First-principles data

compound & space group & case & theory & remark & result & lab value \\
\hline
In2ScAlN4 & Cm & - & DFT-LDA & doubtful: it includes the strain energy of another functional's geometry & heat of formation -1.1 eV atom⁻¹ & - \\
Cr4 Fe1 S8 Zn1 & F-43m, #216 & - & DFT (PBEsol) & not the ground state & heat of formation -0.7 eV atom⁻¹ & - \\
In1 O3 Sc1 & P3m1, #156 & (11-20) in-plane biaxial strain of -2.4% & MACE-MPA-0 (machine-learned potential) & - & average volume per atom 12 Å³ per atom & - \\
Al1 B2 In3 N6 & Cm, #8 & - & DFT (r2SCAN) & - & average volume per atom 11 Å³ per atom & - \\
Cd1 S2 Zn1 & P3m1, #156 & - & PBE+D3 & - & calculated band-gap energy 1.4 eV & - \\
Mo1 S2 & - & 2D slab & revTPSS & - & calculated lowest direct bandgap 1.784 eV & - \\
BaTiO3 & Amm2 & at 4 GPa & PET-MAD-S 1.6 (machine-learned potential) & - & average volume per atom 13 Å³ per atom & BaTiO3 (Amm2) at ambient pressure: volume 12.87 Å³/atom (diffraction) \\
L12 TiAl3 & Pm-3m & - & DFT (PBEsol) & - & average volume per atom 15 Å³ per atom & - \\
C2 Co1 K2 O6 & Fdd2, #43 & - & PBE+U & - & lattice parameter along the a axis 11.87 Å; lattice parameter b 17.38 Å; lattice parameter c 6.657 Å & - \\
IrPdNiSi6 & Imm2 & - & PET-OMat-S (machine-learned potential) & - & heat of formation -0.4 eV atom⁻¹ & - \\
gamma-P$_{3}$N$_{5}$ & Imm2, #44 & (001) in-plane biaxial strain of +1.2% & PBEsol+D3(BJ) & - & ΔE vs. the undeformed cell 4.573 meV/atom; average of the two in-plane principal stresses (tension taken as positive) 6.541 GPa & - \\
Hf4Ti2SiGeO16 & P-4m2 & - & DFT (r2SCAN) & - & heat of formation -3.4 eV atom⁻¹ & - \\
As1 Br1 W1 & - & 2D slab, both in-plane lattice constants changed by +0.5% & DFT (r2SCAN) & - & calculated lowest direct bandgap 0.983 eV & - \\
PbZnSSe & Pmm2 & - & DFT (PBE) & - & ρ 5.984 g/cm³; average nearest-neighbor distance 2.595 Å; lattice parameter along the a axis 4.140 Å; lattice parameter b 5.560 Å; lattice parameter c 4.625 Å; mean distance between the zinc site and the 6 closest atoms 3.030 Å & - \\
SrFe4O7 & C2/c & - & PBE+U & - & average volume per atom 15 Å³ per atom & - \\
Ce3 In1 & Pm-3m, #221 & (110) in-plane biaxial strain of +1.5% & DFT (PBEsol) & - & ρ 8.393 g/cm³; average nearest-neighbor distance 3.297 Å; shortest In–neighbor distance in the first coordination shell 3.297 Å; maximum first-shell In–neighbour separation r$_{max}$ 3.370 Å; out-of-plane strain normal to (110) -0.704 % & - \\
Na2 O4 Pb1 Sn1 & P-6m2, #187 & P = 2.5 GPa & DFT (PBE) & - & average volume per atom 16 Å³ per atom & - \\
rock-salt AgI & - & (001) in-plane biaxial strain of -0.8% & DFT (PBEsol) & - & average volume per atom 27 Å³ per atom & unstrained AgI (P6mm): volume 34.45 Å³/atom (diffraction) \\
K2NaAlF6 & Fm-3m & - & PBE+D3 & doubtful & directionally averaged hole effective mass (harmonic mean) 3.947 m_0 & - \\
SnPtSe4 & - & sheet, +1.5% biaxial strain in its plane & DFT (r2SCAN) & - & electron affinity χ 4.8 eV & - \\
GaAl2AsSb2 & Cm & - & DFT-LDA & - & average volume per atom 26 Å³ per atom & - \\
In2 S1 Se1 & R3m, #160 & +1.5% uniaxial deformation along [0001] & GW (G₀W₀@PBE) & - & calculated band-gap energy 1.3 eV & - \\
Cd1 S2 Se2 Zn3 & R3m, #160 & (11-20) in-plane biaxial strain of +2.4% & MACE-MPA-0 (machine-learned potential) & - & ΔE vs. the undeformed cell 8.761 meV/atom; average of the two in-plane principal stresses (tension taken as positive) 2.446 GPa & - \\
Al12 Cu1 Ru1 & Amm2, #38 & P = 10 GPa & DFT (PBEsol) & - & lowest zone-center optical phonon frequency (negative if imaginary) -43.36 cm⁻¹ & - \\
C & - & sheet, +2% uniaxial strain in its plane, at right angles to a shortest lattice vector, other dimensions held & LCBOP (force field) & - & ΔE vs. the undeformed cell 10.32 meV/atom; 2D uniaxial stress σ (positive in tension) 6.165 N/m & - \\
Ge1 S2 Sn1 & P4mm, #99 & P = 8 GPa & PBE+D2 & - & calculated band-gap energy 0.0 eV & - \\
Al1 Ga1 Mg1 O4 & Imma, #74 & +2% biaxial strain parallel to (001), zero out-of-plane strain & DFT (PBE) & - & directionally averaged hole effective mass (harmonic mean) 1.701 m_0; ΔE vs. the undeformed cell 8.659 meV/atom; average of the two in-plane principal stresses (tension taken as positive) 6.856 GPa & - \\
Fe2 O1 S1 & C2/m, #12 & - & SCAN & - & calculated band-gap energy 0.0 eV & - \\
orthorhombic GeS & - & - & rev-vdW-DF2 & - & average volume per atom 21 Å³ per atom & volume 20.54 Å³/atom (diffraction) \\
Ce2 S1 Te1 & P4/mmm, #123 & - & PET-OMat-S (machine-learned potential) & without LO-TO splitting & maximum zone-center phonon frequency (no LO-TO splitting) 193 cm⁻¹ & - \\
Fe2 Ni9 Pt1 & P4/mmm, #123 & - & TPSS & - & magnetic moment per atom 0.9 Bohr magnetons per atom & - \\
V3Cr3Ga2 & Pmm2 & - & DFT (PBE) & - & average volume per atom 13 Å³ per atom & - \\